Computed values

HgGa2O4 [Fd-3m] was studied in HSE, where its computed band gap equals 2.22 eV. Within r²SCAN, AgTiF6 [#2] is found to have a computed band gap of 1.05 eV. HgGeTe [#62] was studied in r2SCAN+rVV10, where its computed band gap equals 0.00 eV. Zn8In7BP8S8 [#160] was studied in B3LYP, where its computed band gap equals 1.77 eV. Within GGA-PBEsol, La2IrO6 [#14] is found to have a computed band gap of 0.29 eV. Within evGW0, MgSnF4 [C2] is found to have a computed band gap of 6.39 eV. Within r2SCAN+U, hexagonal Cs2NaFeF6 [#166] is found to have a computed band gap of 3.87 eV. Within HSE, wurtzite-derived ZnSiN2 is found to have a computed band gap of 4.82 eV. Zn2SeS [P-4m2] was studied in G0W0 with spin-orbit coupling, where its computed band gap equals 3.05 eV. Mg3ZnSe4 [Pmn21] was studied in HSE, where its computed band gap equals 3.34 eV. Within r2SCANh, YInTe2 [#166] is found to have a computed band gap of 0.62 eV. BaBi2O6 [#162] was studied in DD-r2SCANH with spin-orbit coupling, where its computed band gap equals 3.81 eV. When it is measured, the band gap is 2.6 eV (powder, 295 K, diffuse reflectance).